Computed values

crystal & space group & method & average volume per atom [Å³/atom] & measured \\
\hline
intermetallic TiNbMo₆ & P4/mmm & DFT-r2SCAN & 15.9 & - \\
9R-barium metasilicate & - & DFT-r2SCAN & 11.8 & - \\
intermetallic IrNiCuAl & F4̄3m & DFT-r2SCAN & 12.3 & - \\
CoAg3TiAl3 & P2 & DFT-PBEsol & 15.1 & - \\
La₂ZnAs₄ (lanthanum zinc arsenide) & P4̄m2 & DFT-r2SCAN & 23.9 & - \\
Nb4Pt5 & I4/mmm & DFT-r2SCAN & 16.3 & - \\
Y3Sc2InN6 & C2/m & DFT-r2SCAN & 13.3 & - \\
intermetallic BaPtAl₂ & Cmcm & r²SCAN+SOC & 24.4 & - \\
AlB2-type ZrB2 & P6/mmm & SevenNet-0 (machine-learned potential) & 10.4 & volume 10.18 Å³/atom (diffraction) \\
La₄AgAuSi₄ (lanthanum silver gold silicide) & Cm & DFT-PBEsol & 23.3 & - \\
F₅GeSb & P1 & rev-vdW-DF2 & 15.6 & - \\
CdHg₄Se₂Te₄Zn & C2 & DFT-r2SCAN & 30.5 & - \\
intermetallic Sc₆Ru₃Ir₂ & Immm & DFT-r2SCAN & 17.7 & - \\
Ti3Cr3Si2 & R32 & DFT-r2SCAN & 13.2 & - \\
CsRb₂Na₁₅As₆ (cesium rubidium sodium arsenide) & P31m & DFT-r2SCAN & 29.2 & - \\
SrPtAl₂Si (strontium platinum aluminum silicide) & I4mm & DFT-PBEsol & 19.3 & - \\
intermetallic Nb₅Ru₆Pt & Immm & DFT-PBEsol & 15.3 & - \\
L12 Ir₃Ta & Pm3̄m & DFT-PBEsol & 14.6 & volume 14.67 Å³/atom (diffraction) \\
In4AlSb5 & I-4m2 & DFT-HSE06 & 33.8 & - \\
BaCo₂B₂ (barium cobalt boride) & I4/mmm & r²SCAN+rVV10 & 14.8 & - \\
intermetallic La₃Cu₄Al₂In₂ & Fmm2 & PET-OMat-S (machine-learned potential) & 22.0 & - \\
HgLa₄Pt₆Sn₈Zn & I4̄2m & DFT-PBEsol & 22.6 & - \\
rock-salt cerium monoxide & - & DFT-PBEsol & 14.9 & - \\
MgLuAlO₄ (magnesium lutetium aluminum oxide) & R3m & DFT-HSE06 & 11.5 & - \\
KAuCl2 & P63/mmc & PET-OMAD-S (machine-learned potential) & 37.3 & - \\
Ge₃NbSiTi & C2 & PET-OMat-S (machine-learned potential) & 15.9 & - \\
intermetallic Ir₂Sn & Pnma & PET-MAD-S 1.6 (machine-learned potential) & 16.0 & - \\
BaSr₅O₆ (barium strontium oxide) & C2/m & DFT-r2SCAN & 17.9 & - \\
zinc-blende cuprous iodide & - & PET-MAD-S 1.6 (machine-learned potential) & 27.2 & volume 29.08 Å³/atom (diffraction) \\
Sc8Sn2SeS5 & Immm & PET-MAD-S 1.6 (machine-learned potential) & 20.0 & - \\
Zr₄Pd₂Bi₃Sb₃ (zirconium palladium bismuth antimonide) & Fmm2 & DFT-PBEsol & 22.7 & - \\
TlInTiF6 & Cm & DFT-HSE06 & 18.2 & - \\